Formula; Symmetry; Case; Method; Remark; Result; lab value
AgAl4; I4/mmm; -; PET-OMat-S (machine-learned potential); -; mean atomic volume 16.7 Å³/atom; -
Pb2CGe; P3m1; -; PET-OMat-S (machine-learned potential); -; "elastic stiffness c44 17.73 GPa; νH 0.360; longitudinal acoustic velocity (polycrystalline average) 2.832 km/s; polycrystalline shear wave velocity 1.323 km/s; elastic Debye temperature θD 149.5 K"; -
Sn2Cd2Se3Te; Pmmm; +2.25% biaxial strain in the (001) plane; PET-OMAD-S (machine-learned potential); -; mean atomic volume 26.0 Å³/atom; -
cubic perovskite BaTiO3; -; -; PBEsol; -; mean atomic volume 12.8 Å³/atom; volume 12.89 Å³/atom (diffraction)
Li8HfO6; R-3; -; GLLB-SC; -; calculated VBM–CBM gap 8.84 eV; -
ScAlO3; R3c; +3% biaxial strain in the (0001) plane; rigid-ion Morse (force field); without LO-TO splitting; maximum zone-center phonon frequency (no LO-TO splitting) 792 cm-1; -
ordered W0.5Mo0.5N; P-3m1; -; WC; -; E_f -0.73 eV per atom; -
4H-SiC; P63mc; started as P63mc (form 2); HSE06@PBE; -; calculated minimum direct band gap 4.421 eV; SiC (3C, F-43m): smallest direct gap 6.0 eV (298 K)
WTi3Si4; Pm; -; LDA; -; density of states N(E) averaged over approximately EF ± 0.2 eV 0.594 states/eV per atom; -
InOH; Fddd; -; r²SCAN+D3(BJ)-ATM; -; me* 0.51 mₑ; -
R8 Ge; -; +3% biaxial strain in the (0001) plane; Tersoff (force field); -; "energy difference ΔE with respect to the unstrained lattice 49.57 meV atom⁻¹; direction-averaged in-plane stress σip (positive for tension) 6.412 GPa"; -
dhcp Cu; -; +1% uniaxial strain along [11-20]; PET-OMat-S (machine-learned potential); without LO-TO splitting; maximum zone-center phonon frequency (no LO-TO splitting) 246 cm-1; -